First-principles data

formula, symmetry, case, method, remark, result, observed
Ga2BN2P, "Imm2, no. 44", +2% uniaxial strain along [001], hybrid DFT (HSE06), -, calculated Eg (direct) 2.309 eV, -
MoN, "P63/mmc, no. 194", -2.4% biaxial strain in the (10-10) plane, hybrid DFT (HSE06), -, volume 9 Å3/atom, unstrained MoN (P63mc): volume = 10.01 Å³/atom (diffraction)
Ti2ZnNi3Al2, "P-4m2, no. 115", -, DFT (r2SCAN), -, E_form -0.5 eV/atom, -
BaSrCuGe, "R3m, no. 160", -, DFT (r2SCAN), -, volume 36 Å3/atom, -
Y2SnAlC, "P4/mmm, no. 123", -, TPSS, -, calculated bandgap 0.0 eV, -
Zr2Ta2Rh, "I4/mmm, no. 139", -, PET-OMAD-S (machine-learned potential), without LO-TO splitting, maximum zone-center phonon frequency (no LO-TO splitting) 214 cm-1, -
Sr5MgO6, C2/m, -, rigid-ion Morse (force field), -, volume 16 Å3/atom, -
Ti5TaIr2, P-4m2, -, SevenNet-l3i5 (machine-learned potential), -, c44 32.26 GPa; VRH Poisson's ratio 0.422; polycrystalline longitudinal sound velocity 4.799 km/s; transverse sound velocity vt of the polycrystalline aggregate 1.763 km/s; θD from the mean sound velocity 236.2 K, -
Al3P2As, "I-4m2, no. 119", +1% biaxial strain in the (001) plane, DFT (LDA), -, strain-induced change in total energy 1.585 meV/atom; average in-plane stress (σxx + σyy)/2 (tensile > 0) 1.194 GPa, -
LaGe5, "Immm, no. 71", +2.25% biaxial strain in the (100) plane, DFT (r2SCAN), -, lattice constant a 3.923 Å; unit-cell parameter b 6.475 Å; unit cell dimension c 10.30 Å; crystal density 6.371 g cm⁻³; mean nearest-neighbor separation 2.717 Å; minimum distance from La to its nearest neighbors 3.237 Å, "LaGe5 (Immm): a = 4.029, b = 6.307, c = 9.978 Å (single crystal, single-crystal X-ray diffraction, on the paper's own axes)"
Pb2SeTe, "P4/nmm, no. 129", +0.8% biaxial strain in the (001) plane, HISS, -, volume 32 Å3/atom, -
LiCu3TiSe4, "P-43m, no. 215", -, hybrid DFT (HSE06), -, crystal density 4.897 g cm⁻³; mean nearest-neighbor separation 2.437 Å; lattice constant a 5.752 Å; mean bond length between the Se site and its 5 nearest neighbours 2.472 Å, "a = 5.712 Å (single crystal, 293 K, single-crystal X-ray diffraction)"
BaZn3Al4, P4/mmm, -, r²SCAN+SOC, -, N(E) within ~0.2 eV of EF 0.317 states/eV per atom, -
Ta2MoAlN2, "P4/nmm, no. 129", -, DFT (PBEsol), -, lattice constant a 3.055 Å; unit cell dimension c 15.52 Å; crystal density 11.75 g cm⁻³; mean nearest-neighbor separation 2.190 Å, -
Ba2PtAl2, "R-3m, no. 166", -, DFT (r2SCAN), -, volume 33 Å3/atom, -
InGaN2, "R-3m, no. 166", -, DFT (PBEsol), without LO-TO splitting, maximum zone-center phonon frequency (no LO-TO splitting) 565 cm-1, -
Mg6Au2Pd, P-3m1, -, DFT (LDA), doubtful: it includes the strain energy of another functional's geometry, E_form -0.5 eV/atom, -
Ta3AlC, "Cmcm, no. 63", on the lattice of Ta3GaC, DFT (PBEsol), -, N(E) within ~0.2 eV of EF 0.386 states/eV per atom, -
HfInSe, "P4/nmm, no. 129", -, DFT (PBEsol), -, bulk resistivity at room temperature 21 μΩ cm, -
Ti3Te, "Pm-3n, no. 223", -, SCAN, doubtful: it includes the strain energy of another functional's geometry, E_form -0.4 eV/atom, -
MgSc2In, "P4/mmm, no. 123", -, DFT (PBEsol), -, K0 64 GPa, -
AuAlTe2, "I-42d, no. 122", -, hybrid DFT (HSE06), -, volume 30 Å3/atom, -
Li2Mg2TlGaO6, "C2, no. 5", -, DD-r²SCANH, -, calculated bandgap 4.3 eV, -
ZrFe4Au, "F-43m, no. 216", -1% biaxial strain in the (001) plane, MACE-MPA-0 (machine-learned potential), -, volume 14 Å3/atom, -
K2Li2SeTe, "P4mm, no. 99", -2.4% uniaxial strain along [110], DFT (LDA), -, strain-induced change in total energy 2.188 meV/atom; uniaxial stress σ (positive in tension) -1.193 GPa, -
MgAg2Sn, "P4/mmm, no. 123", -, DFT (PBEsol), doubtful, mean magnitude of the group velocity on the Fermi surface 10.19 10⁵ m/s, -
AgZn2Ga, "R3m, no. 160", -, hybrid DFT (HSE06), -, E_form 0.0 eV/atom, -
Sn8S3Se4Te, "R3m, no. 160", -, DFT (r2SCAN), -, calculated Eg (direct) 0.294 eV, -
MgAg2SiS4, "P-42m, no. 111", -, DFT (r2SCAN), doubtful: two programs disagree under PBEsol, average electron effective mass 0.37 m_e, -
2H-WSe2, -, +4.5% shear strain between [1-100] and [11-20], DFT (LDA), without LO-TO splitting, maximum zone-center phonon frequency (no LO-TO splitting) 309 cm-1, unstrained WSe2 (P63/mmc): highest zone-centre phonon = 310 cm⁻¹ (resonant Raman scattering)
Cs2RbRhF6, "R-3, no. 148", -, DFT (r2SCAN), doubtful, static dielectric constant κ 7, -
W3TaSi8, "P4/mmm, no. 123", -, hybrid DFT (HSE06), doubtful: it includes the strain energy of another functional's geometry, E_form -0.4 eV/atom, -